{"compound": "3R-molybdenum disulfide", "space_group": "R3m, #160", "system": "nanosheet, 1-layer", "method": "LDA", "ionization potential [eV]": 6.17, "experiment": "MoS2 (2H monolayer, P63/mmc): ionisation energy 6.02 eV (monolayer, UPS)"}
{"compound": "Ga2TeSe", "space_group": "P-3m1", "system": "sheet, 1 layer", "method": "MS2", "remark": "doubtful", "ionization potential [eV]": 5.59}
{"compound": "Au2O3", "space_group": "Fdd2", "system": "(010) surface, 12.8 Å film", "method": "PBEsol", "ionization potential [eV]": 6.56}
{"compound": "Ga₂PAs(112̄0) slab", "space_group": "P3m1, #156", "system": "3.9 Å thick film", "method": "HSE06@PBE", "ionization potential [eV]": 6.07}
{"compound": "HfZrC₂ (hafnium zirconium carbide)", "space_group": "R3̄m, #166", "system": "(101̄0) face, 3.8 Å thick film", "method": "PBEsol", "ionization potential [eV]": 3.63}
{"compound": "Al₂SeS", "space_group": "R3m, #160", "system": "nanosheet, layer count 2", "method": "LDA", "remark": "doubtful", "ionization potential [eV]": 5.99}
{"compound": "chalcopyrite AgGaS2", "space_group": "I-42d", "system": "(110) surface, 6.0 Å film", "method": "LDA", "ionization potential [eV]": 6.26}
{"compound": "Li₂GeO₃ (lithium metagermanate)", "space_group": "Cmc2₁, #36", "system": "(100) face, 4.8 Å thick film", "method": "PBEsol", "ionization potential [eV]": 6.11}
{"compound": "AlBSb₂(112̄0) slab", "space_group": "R3m, #160", "system": "4.0 Å thick film", "method": "PBEsol", "ionization potential [eV]": 5.18}
{"compound": "Zn2SSe", "space_group": "P63mc", "system": "(10-10) surface, 13.4 Å film", "method": "LDA", "ionization potential [eV]": 5.58}
{"compound": "SnPbSeTe(112̄0) slab", "space_group": "R3m, #160", "system": "6.6 Å thick film", "method": "PBE", "ionization potential [eV]": 4.35}
{"compound": "BiScSb₂Te₆", "space_group": "Cm, #8", "system": "nanosheet, layer count 3", "method": "LDA", "remark": "doubtful", "ionization potential [eV]": 5.73}
{"compound": "SnGeBi₄Te₈", "space_group": "Cm, #8", "system": "nanosheet, 1-layer", "method": "PBEsol+D3(BJ)", "remark": "doubtful", "ionization potential [eV]": 5.07}
{"compound": "NaCl (sodium chloride)", "system": "(110) face, 8.0 Å thick film", "method": "HSE06@PBE", "ionization potential [eV]": 7.39, "experiment": "NaCl (Fm-3m): ionisation energy 9 eV"}
{"compound": "1T-tin diselenide", "space_group": "P3̄m1, #164", "system": "nanosheet, layer count 5", "method": "PBE+D3(BJ)", "ionization potential [eV]": 5.81}
{"compound": "Bi₂O₂Se (bismuth oxyselenide)", "space_group": "I4/mmm, #139", "system": "(101) face, 7.5 Å thick film", "method": "PBE", "ionization potential [eV]": 4.77, "experiment": "Bi2O2Se (I4/mmm): ionisation energy 5.1 eV (n-type, valence band level)"}
{"compound": "In₂AlSb₃ (indium aluminum antimonide)", "space_group": "P3m1, #156", "system": "(112̄0) face, 6.8 Å thick film", "method": "LDA", "ionization potential [eV]": 4.83}
{"compound": "xenotime yttrium phosphate(110) slab", "system": "12.2 Å thick film", "method": "PBEsol", "ionization potential [eV]": 7.43}
{"compound": "InGaMgO₄ (indium gallium magnesium oxide)", "space_group": "R3m, #160", "system": "(112̄0) face, 5.0 Å thick film", "method": "r2SCAN", "ionization potential [eV]": 5.98}
{"compound": "GeSi₂N₄(010) slab", "space_group": "P2₁/m, #11", "system": "7.4 Å thick film", "method": "LDA", "ionization potential [eV]": 6.07}
{"compound": "rock-salt sodium iodide(110) slab", "system": "9.1 Å thick film", "method": "PBE", "ionization potential [eV]": 5.77, "experiment": "NaI (Fm-3m): ionisation energy 7.3 eV (photoemission threshold)"}
{"compound": "Ta₂O₅ (tantalum pentoxide)", "space_group": "Cmmm, #65", "system": "(110) face, 11.0 Å thick film", "method": "PBE", "ionization potential [eV]": 6.46}
{"compound": "Al₂O₃ (alumina)", "system": "thin film exposing the (0001) face, approximately 9 Å thick, with Ga on the outermost Al sites", "method": "HSE06", "ionization potential [eV]": 7.54}
{"compound": "PbSnI₆ (lead tin iodide)", "space_group": "R3, #146", "system": "nanosheet, 1-layer", "method": "HSE03", "ionization potential [eV]": 6.59}
{"compound": "WMoSe4", "space_group": "C2/m", "system": "sheet, 1 layer", "method": "LDA", "ionization potential [eV]": 5.62}
{"compound": "LiInTe₂ (lithium indium telluride)", "space_group": "P3m1, #156", "system": "(112̄0) face, 4.5 Å thick film", "method": "LDA", "ionization potential [eV]": 5.76}
{"compound": "Ga2AlP2As", "space_group": "Imm2", "system": "(010) surface, 7.8 Å film", "method": "r2SCAN", "ionization potential [eV]": 5.60}
{"compound": "KYS₂ (potassium yttrium sulfide)", "space_group": "R3̄m, #166", "system": "(112̄0) face, 6.1 Å thick film", "method": "r2SCAN", "ionization potential [eV]": 4.46}
{"compound": "β-potassium bismuth sulfide(112̄0) slab", "system": "10.2 Å thick film", "method": "r²SCAN+rVV10", "ionization potential [eV]": 4.51}
{"compound": "vacancy-ordered double perovskite cesium platinum iodide(111) slab", "system": "6.5 Å thick film", "method": "PBE", "ionization potential [eV]": 5.44}
{"compound": "HfSnS₄ (hafnium tin sulfide)", "space_group": "Imma, #74", "system": "(110) face, 7.7 Å thick film", "method": "HSE06@PBE", "ionization potential [eV]": 6.75}
{"compound": "InN", "system": "(10-10) film, about 12 Å thick", "method": "HSE06@PBE", "ionization potential [eV]": 5.83}